r2SCAN run on scandium niobium boride ScNbB2 in Pmn21, neutral missing Sc atom (v_Sc), periodic cell with 32 atoms finished: DOS near EF (about ±0.4 eV) = 0.496 states/eV per atom
PBE+D3(BJ) run on B4N3P in R-3m, free-standing 2D crystal, 2-layer finished: ionization potential (IP) = 5.99 eV
PBEsol+D3(BJ) run on GaSe, neutral Ga-on-Se antisite in a sheet, 36-atom cell (remark: doubtful) finished: electron work function = 4.84 eV
r2SCAN run on intermetallic LiCrRu2 in Fm-3m, (1 1 0) facet, film thickness 8.2 Å (remark: doubtful: it includes the strain energy of another functional's geometry) finished: surface energy γ = 2.36 J/m2
PBEsol run on Al4AsP3 in P-43m finished: average volume per atom = 21.0 Å³/atom
PBEsol run on ordered Al0.4Ga0.6P in I-4m2, (1 0 0) facet, film thickness 7.8 Å finished: electron affinity (EA) = 4.28 eV
SevenNet-l3i5 (machine-learned potential) run on ZnInAlO4 in Imma finished: K0 = 160 GPa
r2SCAN run on sodium zinc selenide Na2ZnSe2 in Ibam, N replacing Se (N_Se), dopant: N, 12.5% finished: net spin magnetisation per cell = 1 Bohr magnetons, max. atomic spin moment ms = 0.568 Bohr magnetons
r2SCAN+rVV10 run on copper arsenide Cu2As in P4/nmm, neutral interstitial Cu (Cu_i), copper-rich, 24 atoms/cell (remark: doubtful: it includes the strain energy of another functional's geometry) finished: energy of formation = 0.99 eV
PBE0@PBE run on Ge2N2O in Cmc21, (0 1 0) facet, film thickness 8.7 Å finished: ionization potential (IP) = 7.84 eV
PBE run on zirconium rhodium bismuth antimonide Zr2Rh2BiSb in R3m (remark: without LO-TO splitting) finished: highest-frequency Γ mode without LO–TO splitting = 209 cm^-1
EAM (force field) run on intermetallic Co2Ag in I4/mmm finished: elastic stiffness constant C44 = 78.12 GPa, polycrystalline Poisson's ratio ν (Hill average) = 0.348, longitudinal acoustic velocity (polycrystalline average) = 4.849 km/s, aggregate shear-wave velocity VS = 2.340 km/s, Debye temperature ΘD from the average sound velocity = 330.2 K
PBEsol run on ordered Al0.25In0.75As in P-43m finished: computed bandgap energy = 0.19 eV
r2SCAN run on BaLi2GeS4 in I-42m, (1 0 0) facet, film thickness 16.7 Å finished: electron affinity (EA) = 3.83 eV
LDA run on simple cubic Ge in Pm-3m, neutral monovacancy (v_Ge), periodic cell with 32 atoms finished: DOS near EF (about ±0.4 eV) = 0.431 states/eV per atom
r2SCAN run on Ga3PAs2 in Imm2, (1 0 0) facet, film thickness 7.9 Å finished: ionization potential (IP) = 5.34 eV
vdW-DF-C09 run on intermetallic Ru2CoNi in Pmmm finished: DOS near EF (about ±0.4 eV) = 1.387 states/eV per atom, spin polarisation near the Fermi level = -3.90 %, max. atomic spin moment ms = 0.735 Bohr magnetons
MACE-MPA-0 (machine-learned potential) run on intermetallic Cu2Al5 in P-1, (0 1 0) facet, film thickness 5.7 Å (remark: doubtful) finished: surface energy γ = 0.82 J/m2
PBE+D3(BJ) run on ordered Sr0.5Ca0.5F2 in P4/mmm, (1 0 1) facet, film thickness 9.7 Å finished: electron affinity (EA) = 1.24 eV
WC run on Ag2Cu2ZnCd in Imm2 finished: DOS near EF (about ±0.4 eV) = 0.343 states/eV per atom
revPBE run on hafnium zirconium carbide Hf2ZrC3 in P-3m1 finished: DOS near EF (about ±0.4 eV) = 0.145 states/eV per atom
WC run on vanadium manganese phosphide VMnP in P4/nmm finished: DOS near EF (about ±0.2 eV) = 0.790 states/eV per atom, spin polarisation near the Fermi level = -28.71 %, max. atomic spin moment ms = 1.414 Bohr magnetons
LDA run on SbTaSe4 in Cm, sheet, 3 layers finished: DOS near EF (about ±0.2 eV) = 0.316 states/eV per atom
PBEsol run on ordered Ge0.875Si0.125 in P3m1, neutral missing Ge atom (v_Ge) (site 3 of 7), periodic cell with 32 atoms finished: average outward relaxation of the first-neighbor shell around the defect = -0.335 angstrom, maximum host-atom displacement = 0.431 angstrom
PBE run on ordered AlP0.8As0.2 in R3m finished: hole effective mass mh* harmonically averaged over directions = 0.365 m0, modulus of rigidity (Hill average) = 45.60 GPa, modulus of elasticity (Hill average) = 114.8 GPa, elastic stiffness constant C11 = 148.9 GPa, elastic stiffness constant C12 = 49.42 GPa
PBE run on β-Sn3N4, (0001) facet, film thickness 3.4 Å finished: ionization potential (IP) = 6.28 eV [expt.: Sn3N4 (Fd-3m): ionisation energy = 5.9 eV (film)]
LDA run on hafnium titanium selenide Hf2TiSe6 in C2/m, In replacing Hf (In_Hf), dopant: In, 16.7% finished: DOS near EF (about ±0.4 eV) = 0.256 states/eV per atom
PET-MAD-S 1.6+D3(BJ) (machine-learned potential) run on ordered Ga1.5Al0.5NP in Cm, (0 1 0) facet, film thickness 5.3 Å finished: surface energy γ = 1.23 J/m2
MACE-MPA-0 (machine-learned potential) run on NaAgGeS3 in P21 finished: modulus of rigidity (Hill average) = 9.73 GPa, modulus of elasticity (Hill average) = 26.72 GPa, highest Γ-point phonon frequency of the simulation cell = 384.6 cm^-1, polycrystalline Poisson's ratio ν (Hill average) = 0.372, longitudinal acoustic velocity (polycrystalline average) = 3.769 km/s, aggregate shear-wave velocity VS = 1.700 km/s
r2SCAN run on 1T-PtTe2, neutral antisite Pt on the Te sublattice (Pt_Te), platinum-rich, 27 atoms/cell (remark: doubtful) finished: energy of formation = 0.16 eV
r2SCAN run on Ti2Pd3 in Cmcm, Ag substituting for Pd (next to 4 Pd and 8 Ti), 16.7% Ag finished: a-axis lattice constant = 14.42 angstrom, lattice parameter b = 4.698 angstrom, unit-cell parameter c = 4.649 angstrom, doped-site bond distance d_avg, averaged over the 12 nearest neighbours = 2.871 angstrom, volumetric strain based on volume per atom = 1.903 %
MACE-MPA-0 (machine-learned potential) run on Zn4HfSnO8 in F-43m finished: aggregate shear-wave velocity VS = 2.673 km/s, Debye temperature ΘD from the average sound velocity = 390.4 K